r2SCAN run on HoTeH [P-6m2, no. 187] (remark: not the ground state) finished: E_form = -1.20 eV per atom
PET-OMat-S (machine-learned potential) run on UAu2 [P6/mmm, no. 191] (remark: not the ground state) finished: E_form = -0.32 eV per atom
MACE-MPA-0 (machine-learned potential) run on potassium gold(III) chloride (KAuCl4) [C2/c, no. 15] finished: E_form = -1.05 eV per atom [experiment: KAuCl4 (P21/c): formation enthalpy = -609 kJ/mol (isoperibol solution calorimetry)]
optB88-vdW run on Zr5As4 [P63/mcm] (remark: doubtful: it includes the strain energy of another functional's geometry) finished: E_form = -0.98 eV per atom
rev-vdW-DF2 run on B2ClBr5 [Pm] finished: E_form = -0.78 eV per atom
PBEsol run on RbMgAgTe2 [I-4m2, no. 119] finished: E_form = -0.75 eV per atom
LDA run on Y6GeTe3Se2 [C2/m, no. 12] (remark: doubtful: it includes the strain energy of another functional's geometry) finished: E_form = -1.58 eV per atom
MACE-MPA-0 (machine-learned potential) run on Lu4P3Bi [Pm-3m, no. 221] finished: E_form = -1.24 eV per atom